DFT results

L12 Ni3Fe, external pressure of 7.5 GPa / MACE-MPA-0 (machine-learned potential) / min. optical phonon freq. at Γ (imag. as negative): 210.1 cm⁻¹
ordered BaZr0.5Ti0.5O3 (P4/mmm), uniaxial [001] strain of -2% / PBEsol / atomic volume: 13.4 Å3/atom
Co4GeSi3 (R3) / GFN1-xTB (tight binding) (remark: without LO-TO splitting) / highest optical phonon frequency at Γ: 412 cm⁻¹
Ge3Hf3N8 (P-6), (0001) in-plane biaxial strain of -3% / PBE / atomic volume: 14.3 Å3/atom
baddeleyite-type NbNO (P21/c) / PBEsol / theoretical direct band gap: 1.692 eV [measured: NbNO (P21/c): optical gap = 2.1 eV (at an unstated temperature, on a film)]
TaCo2 (Fd-3m) / PBEsol / electronic density of states near the Fermi level (within about 0.2 eV): 1.408 states/eV per atom / spin polarization near EF: -15.22 % / largest atomic spin magnetic moment: 0.282 Bohr magnetons
FeCo2NiB2 (Cm), (001) in-plane biaxial strain of +1% / PBE (remark: doubtful) / net magnetic moment μ: 0.76 μ_B/atom
CsLuHf2O6 (Pmm2) / HSE06@PBE / theoretical direct band gap: 5.909 eV
GeSc2Te4 (I-4m2) / PET-MAD-S 1.6 (machine-learned potential) (remark: without LO-TO splitting) / highest optical phonon frequency at Γ: 219 cm⁻¹
NbTi3C4 (R-3m), (0001) in-plane biaxial strain of -1% / PBE / electronic density of states near the Fermi level (within about 0.2 eV): 0.247 states/eV per atom
SnCSi2O8 (C2), external pressure of 6 GPa / PBE (remark: doubtful) / orientationally averaged effective hole mass (harmonic average): 3.185 m0
ZrSiO4 (I41/amd) / MACE-MPA-0 (machine-learned potential) / formation enthalpy: -3.28 eV atom⁻¹ [measured: formation enthalpy = -2023.8 kJ/mol (zircon, 298 K)]